With AM05, we obtain for trigonal TiZr₂N₃ (P3̄m1, #164) a calculated bandgap of 0.0 eV.

Calculations on the (001) surface plane of tetragonal WMo₂ (I4/mmm, #139) (9.4 Å film) with PBEsol yield a calculated bandgap of 0.0 eV.

With WC, we obtain for a (111) film of Ag (about 9 Å thick, with Pd for the outermost Ag) a calculated bandgap of 0.0 eV.

Calculations on orthorhombic NbV₂As (Ama2, #40) with HSE06 yield a calculated bandgap of 0.0 eV.

With HSE06@PBE, we obtain for the (001) surface plane of stishovite (SiO₂) (P4₂/mnm, #136) (6.7 Å film) a calculated bandgap of 4.4 eV. Measurements on bulk SiO2 (P42/mnm) find an optical gap of 8.75 eV (single crystal, 290 K, optical absorption threshold).

With HSE06@PBE, we obtain for monoclinic Ge₄SSeTe₂ (Pm, #6) a calculated bandgap of 0.9 eV.

Calculations on corundum-type In₂O₃ (R3̄c, #167) with HSE06 yield a calculated bandgap of 2.8 eV. In experiments on In2O3 (R-3c), the band gap is 3.0 eV (corundum type, approximate).

With PW91, we obtain for monoclinic Ag₃VO₄ (C2/c, #15) a calculated bandgap of 0.9 eV.

With PBEsol, we obtain for the (100) surface plane of tetragonal rutile SnO₂ (12.1 Å film) a calculated bandgap of 1.3 eV. As measured, bulk SnO2 (P42/mnm) has a band gap of 3.6 eV (bulk).

With PBEsol, we obtain for the (101) surface plane of tetragonal WSi₂ (I4/mmm, #139) (14.9 Å film) a calculated bandgap of 0.0 eV. Measurements on WSi2 (hexagonal, P6222) find a band gap of 0.4 eV (film, from temperature dependence of resistivity, resistivity versus temperature).

With HSE06@PBE, we obtain for the (001) surface plane of rutile HfO₂ (4.8 Å film) a calculated bandgap of 4.1 eV. As measured, bulk HfO2 (phase not stated) has a band gap of 5.6 eV.

With r2SCAN, we obtain for orthorhombic WTa₂Al₉ (Fmmm, #69) a calculated bandgap of 0.0 eV.

Calculations on tetragonal BaSrNbTiO₆ (P4/nmm, #129) with PBE yield a calculated bandgap of 0.0 eV.

Calculations on the (110) surface of zinc-blende AlAs (F-43m) (18.2 Å film) with PBEsol yield a calculated bandgap of 0.8 eV. Experiment gives bulk AlAs (F-43m) a band gap of 2.2 eV (298 K).

With PBE, we obtain for rhombohedral Al₃GaSbAs₃ (R3m, #160) a calculated bandgap of 0.6 eV.

With PBE, we obtain for the (010) surface plane of monoclinic ordered Sc₀.₂₅Al₀.₇₅N (Cm, #8) (8.1 Å film) a calculated bandgap of 2.4 eV.

Calculations on monoclinic ordered Sb₂Se₁.₅Te₁.₅ (Pm, #6) with HSE06@PBE (remark: doubtful: the step to a band edge, which was taken from another method's bands, may not hold here) yield a calculated bandgap of 0.2 eV. In the lab, Sb2Se1.5Te1.5 (alloy) shows an optical gap of 0.09 eV (optical properties).

With PBEsol, we obtain for tetragonal NbNiAl₂ (I4̄m2, #119) a calculated bandgap of 0.0 eV.

Calculations on the (112̄0) surface plane of rhombohedral InAlO₃ (R3m, #160) (9.7 Å film) with HSE06@PBE yield a calculated bandgap of 3.0 eV.

With PBEsol, we obtain for the (110) surface of TiMoN (I41md) (5.9 Å film) a calculated bandgap of 0.0 eV.

Calculations on the (010) surface of Ga5AlP6 (Cm) (17.3 Å film) with HSE06@PBE yield a calculated bandgap of 1.7 eV.

Calculations on a sheet of B3P2N (Cmcm) (1 layer) with rev-vdW-DF2 yield a calculated bandgap of 0.9 eV.

With HSE06@PBE, we obtain for the (010) surface plane of monoclinic Li₃Ga₂AlO₆ (C2/m, #12) (8.6 Å film) a calculated bandgap of 4.4 eV.

Calculations on tetragonal BaZn₂P₂ (I4/mmm, #139) with revPBE yield a calculated bandgap of 0.0 eV.